r2SCAN meta-GGA run on SnSi4Ge2C [Cm] finished: heat of formation = 0.3 eV per atom
r2SCAN meta-GGA run on Be3CdS7Zn3 [R3m] finished: a-axis lattice constant = 3.689 Å, cell parameter along the c axis = 64.40 Å, density ρ = 3.675 g/cc, average nearest-neighbor distance = 2.209 Å
GGA-PBEsol run on AgAsCu2Se4 [I-42m] finished: elastic stiffness c33 = 77.86 GPa, elastic stiffness c44 = 26.80 GPa, Voigt-Reuss-Hill Poisson ratio ν_VRH = 0.365, longitudinal wave velocity of the polycrystalline aggregate = 4.008 km s⁻¹, polycrystalline shear wave velocity = 1.848 km s⁻¹, ΘD (elastic) = 220.5 K
LAK run on Cd2HgS4Zn [R3m] finished: directionally averaged hole effective mass (harmonic mean) = 0.402 m_e
GGA-PBEsol run on Al3BN2P2 [Cm] finished: directionally averaged hole effective mass (harmonic mean) = 0.373 m_e, GH = 78.19 GPa, aggregate Young's modulus Y (VRH) = 197.7 GPa, Voigt-Reuss-Hill Poisson ratio ν_VRH = 0.264, HV (empirical estimate) = 11.81 GPa
MACE-MPA-0 (machine-learned potential) run on Mg3S4Te2Zn3 [P3m1] (remark: without LO-TO splitting) finished: highest phonon wavenumber at q = 0 (without LO–TO splitting) = 339 cm-1
optB86b-vdW run on GaHfPtRh [I-4m2] finished: DOS within ~0.2 eV of EF = 0.245 states/eV per atom, average electron speed at the Fermi level = 3.174 10⁵ m/s
GGA-PBEsol run on Mo8NbTa [Cmmm] (remark: doubtful: it relaxed to a cell whose proportions differ from the given one's by over 8%) finished: volume per atom = 16 A^3/atom
GGA-PBEsol run on GeHgNa2SSe2Te [P1] finished: density ρ = 4.973 g/cc, average nearest-neighbor distance = 2.484 Å, a-axis lattice constant = 5.530 Å, unit cell dimension b = 5.936 Å, cell parameter along the c axis = 6.908 Å, average of the 4 shortest interatomic distances from the Na site = 2.965 Å
HSEsol run on CdAlSiN3 [P21], +3% biaxial strain in the (100) plane, other dimensions held finished: lowest zone-center optical phonon frequency (negative if imaginary) = 109.3 cm-1
GGA-PBEsol run on Ag5Zn [Pmmm] (remark: without LO-TO splitting) finished: highest phonon wavenumber at q = 0 (without LO–TO splitting) = 176 cm-1
SevenNet-l3i5+D3(BJ) (machine-learned potential) run on Hf2S6Sn [C2/m] finished: B0 = 43 GPa
GGA-PBEsol run on In5GaAs3PSb2 [P1] (remark: without LO-TO splitting) finished: highest phonon wavenumber at q = 0 (without LO–TO splitting) = 302 cm-1
GGA-PBEsol run on titanium monotelluride (TiTe) [Pnma] finished: volume per atom = 21 A^3/atom [lab value: TiTe (P63/mmc): volume = 20.34 Å³/atom (diffraction)]
r2SCAN meta-GGA run on LaP2Sc [P4/mmm], same cell size and shape as LaYP2 finished: DOS within ~0.2 eV of EF = 0.059 states/eV per atom
HSE06 hybrid DFT run on AlO3Sc [P2_1/m] finished: calculated bandgap = 6.3 eV
PET-OMat-S (machine-learned potential) run on LaAu2ZnAl [I-4m2] finished: heat of formation = -0.7 eV per atom
SevenNet-l3i5 (machine-learned potential) run on Zn2Al2O5 [Ima2] finished: lowest zone-center optical phonon frequency (negative if imaginary) = -85.40 cm-1
GGA-PBEsol run on GaIn3S6 [R3] finished: heat of formation = -0.6 eV per atom
r2SCAN+SOC run on GaLa3Zn2 [P4/mmm], -0.75% (100) biaxial strain finished: volume per atom = 26 A^3/atom
MACE-MPA-0 (machine-learned potential) run on Ag2Cu3 [C2/m] finished: GH = 27.02 GPa, aggregate Young's modulus Y (VRH) = 74.78 GPa, Voigt-Reuss-Hill Poisson ratio ν_VRH = 0.384, longitudinal wave velocity of the polycrystalline aggregate = 3.925 km s⁻¹, polycrystalline shear wave velocity = 1.705 km s⁻¹, ΘD (elastic) = 235.0 K
PBEsol+D3(BJ) run on In2O6SnZn [R3], uniaxial strain ∥ [0001]: +2.4%, transverse dimensions constant finished: calculated bandgap = 1.1 eV
r2SCAN meta-GGA run on Cu4GeSiTe6 [Cm] finished: DOS within ~0.4 eV of EF = 0.199 states/eV per atom, highest phonon frequency at q = 0 for the cell used in the calculation = 343.5 cm-1, Cu2GeTe3–Cu2SiTe3 mixing energy (Imm2 endmembers as reference) = -0.932 meV atom⁻¹
GGA-PBEsol run on chalcopyrite-type zinc tin phosphide, -1.5% [110] uniaxial strain finished: volume per atom = 22 A^3/atom
SCAN run on Si7Sn [Cm], +1.6% biaxial strain parallel to (001), zero out-of-plane strain finished: calculated smallest direct gap = 0.802 eV
GGA-PBEsol run on CaO3W [R-3c] finished: lowest zone-center optical phonon frequency (negative if imaginary) = 31.76 cm-1
r2SCAN meta-GGA run on Y2ScAg3 [P4/mmm] finished: heat of formation = -0.3 eV per atom
GGA-PBEsol run on Ba6Cd2In3Na [Immm], -1% (010) biaxial strain finished: DOS within ~0.4 eV of EF = 0.789 states/eV per atom, strain energy Es = 0.786 meV atom⁻¹, mean in-plane stress σ∥ (positive = tensile) = -0.349 GPa
rVV10 run on N2Sb2SeTe [P-1] finished: heat of formation = 0.0 eV per atom
PET-OMat-S (machine-learned potential) run on C4HfMoSi2 [P3m1] finished: B0 = 184 GPa
MACE-MPA-0 (machine-learned potential) run on ZnAu2Al [P4/mmm] finished: heat of formation = -0.3 eV per atom
GGA-PBEsol run on PtTaTl [F-43m] finished: lowest zone-center optical phonon frequency (negative if imaginary) = 131.2 cm-1, birefringence (ne − no) = 0.000